Calculations on Na2SnMn3O8 [Cmc21] with PBE+U yield a total magnetic moment per atom of 0.79 Bohr magnetons per atom.
With PBEsol, we obtain for rock salt cadmium telluride [Fm-3m] a N(E) within ~0.2 eV of EF of 0.438 states/eV per atom, a mean Fermi speed of 5.802 10⁵ m/s, a Voigt–Reuss–Hill shear modulus of 26.16 GPa, a VRH-averaged elastic modulus E of 69.23 GPa, a Hill-averaged Poisson ratio of 0.323 and a polycrystalline longitudinal sound velocity of 3.656 km s⁻¹. In the lab, CdTe (F-43m) shows a shear modulus of 14 GPa (polycrystal, 298 K). In the lab, CdTe (cubic, F-43m) shows a Young's modulus of 36.52 GPa. In the lab, CdTe (zincblende, F-43m) shows a Poisson's ratio of 0.41 and a longitudinal speed of sound of 3.4 km/s (300 K).
Calculations on CoNiAu2Sn4 [C2/m] with SevenNet-l3i5 (machine-learned potential) (remark: without LO-TO splitting) yield a top zone-centre optical mode of 199 1/cm.
With PBEsol, we obtain for CaSrSn2O6 [Amm2] (remark: doubtful) a reciprocal of the direction-averaged inverse hole effective mass of 1.332 mₑ.
With GFN1-xTB (tight binding), we obtain for orthorhombic InAl2P2As [Imm2] a minimum optical phonon frequency ω_min at the Γ point (imaginary modes negative) of 45.63 1/cm.
Calculations on GeSnO3 [Amm2] with GW (G₀W₀@LDA) yield a calculated electronic band gap of 2.44 eV.
Calculations on matlockite-type lanthanum oxychloride (-1.5% (001) biaxial strain) with PBEsol yield an elastic strain energy of 3.723 meV per atom and an average in-plane normal stress (+ tensile, − compressive) of -2.094 GPa.
Calculations on tetragonal NbNi3 [I4/mmm] (external pressure of 6 GPa) with PBE yield a N(E) within ~0.2 eV of EF of 0.407 states/eV per atom and a mean Fermi speed of 4.134 10⁵ m/s.
Calculations on orthorhombic AgCd2AlS4 [Pmn2_1] (under biaxial strain of +3% in the (001) plane, other dimensions fixed) with PBEsol yield a nearest-neighbor distance averaged over all atoms of 2.392 Å, a distance from sulfur to the closest atom in its first coordination shell of 2.286 Å and a longest S–neighbour distance in the first coordination sphere of 2.616 Å.
Calculations on monoclinic Rb2N2O3S3 [Pm] with PBEsol yield a density ρ of 2.614 g/cm3, a nearest-neighbor distance averaged over all atoms of 1.746 Å, a length of lattice vector a of 5.498 Å, a lattice parameter b of 6.046 Å, a unit-cell edge length c of 6.605 Å and a β angle of the conventional unit cell of 96.95 degrees.
With GFN1-xTB (tight binding), we obtain for hexagonal WHfMo2S8 [P-6m2] (remark: doubtful: it relaxed to a cell whose proportions differ from the given one's by over 8%) a bulk modulus B0 of 55 GPa.
Calculations on orthorhombic ZnSnPAs [I2_12_12_1] (uniaxial strain ∥ [001]: +1.5%) with PBEsol yield an elastic strain energy of 1.075 meV per atom and a uniaxial stress (tension positive) of 1.035 GPa.
Calculations on Na2Cu2MoO6 [C2] with PBEsol yield a total magnetic moment per atom of 0.00 Bohr magnetons per atom.
With r2SCAN, we obtain for B2NAs [P-4m2] a formation energy per atom of 0.02 eV/atom.
With PBEsol, we obtain for Ta3Ti2V2C7 [R-3m] (-0.75% biaxial strain in the (11-20) plane) a N(E) within ~0.4 eV of EF of 0.351 states/eV per atom, an elastic strain energy of 2.354 meV per atom and an average in-plane normal stress (+ tensile, − compressive) of -5.066 GPa.
With PBE+D4, we obtain for rhombohedral MgCd4Se3Te2 [R3m] an electron effective mass of 0.08 mₑ.
Calculations on hexagonal TiSiC2 [P6_3mc] with SevenNet-l3i5 (machine-learned potential) yield a Voigt–Reuss–Hill shear modulus of 56.19 GPa, a VRH-averaged elastic modulus E of 151.4 GPa, a stiffness matrix element C11 of 260.8 GPa, a stiffness matrix element C12 of 108.4 GPa, a stiffness matrix element C13 of 127.7 GPa and a stiffness matrix element C33 of 239.7 GPa.
Calculations on a sheet of PbTiBr6 (+0.8% uniaxial strain along a shortest lattice vector) with GLLB-SC yield a reciprocal of the direction-averaged inverse hole effective mass of 1.190 mₑ.
With vdW-DF-cx, we obtain for CdI2-type platinum diselenide (-2% (0001) biaxial strain) a volume per atom of 20.8 Å³ per atom. Experiment gives unstrained PtSe2 (P-3m1) a volume of 20.18 Å³/atom (diffraction).
With MACE-MPA-0 (machine-learned potential), we obtain for cubic ordered PbSe0.25S0.75 [Pm-3m] a volume per atom of 28.1 Å³ per atom.
With PET-OMat-S (machine-learned potential), we obtain for TiGeSi4N8 [I-4] a Voigt–Reuss–Hill shear modulus of 113.3 GPa, a VRH-averaged elastic modulus E of 289.9 GPa, a stiffness matrix element C11 of 321.5 GPa, a stiffness matrix element C12 of 184.0 GPa, a stiffness matrix element C13 of 167.6 GPa and a stiffness matrix element C33 of 294.5 GPa.
With PBE, we obtain for orthorhombic indium niobate (InNbO4) [Cmmm] (+3.6% (010) biaxial strain) a calculated minimum direct energy gap of 1.855 eV.
Calculations on tetragonal Cd2ZnSe3 [I-4m2] (-2% (001) biaxial strain) with MACE-MPA-0+D3(BJ) (machine-learned potential) yield a volume per atom of 26.4 Å³ per atom.
With GW (G₀W₀@PBE), we obtain for cubic zinc(II) oxide (ZnO) [F-43m] a calculated minimum direct energy gap of 1.672 eV. When it is measured, the band gap is 3.27 eV (zinc blende).